DFT results

| Formula | Space group | System | Theory | Bulk modulus B0 [GPa] | measured |
|---|---|---|---|---|---|
| Li2Ni3CuGe2 | P-4m2 | - | DFT-r2SCAN | 135 | - |
| KLi2GdN2 | P-3m1 | - | DFT-r2SCAN | 59 | - |
| Th3P4-type Ce₃S₄ | - | - | DFT-PBE | 69 | - |
| AgYSe₂ | P2₁2₁2₁, orthorhombic | - | r2SCAN+rVV10 | 59 | - |
| VTiB₄ | P6/mmm, hexagonal | - | DFT-r2SCAN | 277 | - |
| O1-TiLiS₂ | - | no spin | DFT-r2SCAN | 70 | - |
| Ag₃Cs₃P₂ | R3̄m, rhombohedral | - | r2SCAN+rVV10 | 26 | - |
| CaAu2 | Imma | - | DFT-r2SCAN | 76 | - |
| CsCl-type HgLu | - | - | DFT-r2SCAN | 82 | - |
| A15 V3As | Pm-3n | - | DFT-r2SCAN | 208 | - |
| DyB₂O₄Cl | P1̄, triclinic | - | r2SCAN+rVV10 | 79 | - |
| ReW₃B₄ | Amm2, orthorhombic | - | DFT-r2SCAN | 365 | - |
| Mg₃LuTlS₅ | P2₁/m, monoclinic | - | r2SCAN+rVV10 | 64 | - |
| RbMn2AlO6 | Cm | - | r2SCAN+rVV10 | 76 | - |
| WNiN₂ | P6̄m2, hexagonal | - | DFT-PBE | 248 | - |
| AlSmCaO₄ | I4mm, tetragonal | - | r2SCAN+rVV10 | 183 | - |
| Au₃Ho | I4/mmm, tetragonal | - | DFT-PBE | 106 | - |
| AuNaTe₄ | P2₁/c, monoclinic | - | r2SCAN+rVV10 | 29 | - |
| AgBaP | P6₃/mmc, hexagonal | - | r2SCAN+rVV10 | 59 | - |
| Bi₆HgBa₂ | Fm3̄m, cubic | - | r2SCAN+rVV10 | 43 | - |
| Re₂YB₆ | Immm, orthorhombic | - | DFT-PBE | 260 | - |
| Mn₂CuF₆ | Pbcn, orthorhombic | - | r2SCAN+U | 90 | - |
| clinopyroxene MnCaSi₂O₆ | - | - | r2SCAN+U | 106 | bulk modulus 97.3 GPa (single crystal, high-pressure single-crystal X-ray diffraction) |
| Sn₂Pd | Fm3̄m, cubic | - | DFT-r2SCAN | 90 | - |
| cubic Laves phase Au₂Na | - | - | DFT-r2SCAN | 84 | - |
| Pt₂IrTi | P4/mmm, tetragonal | - | DFT-r2SCAN | 282 | - |
| Ca₃Ge₄B₁₂ | P2/m, monoclinic | - | DFT-PBE | 94 | - |
| Hf₂AsTe | R3m, rhombohedral | - | DFT-r2SCAN | 111 | - |
| OsB3 | P-6m2 | - | DFT-r2SCAN | 329 | - |
| AcBr₃ | P6₃/m, hexagonal | - | DFT-r2SCAN | 27 | - |
| Cr5Ge3 | I4/mcm | - | DFT-r2SCAN | 82 | - |
| GaReSi | P4/nmm, tetragonal | - | DFT-r2SCAN | 221 | - |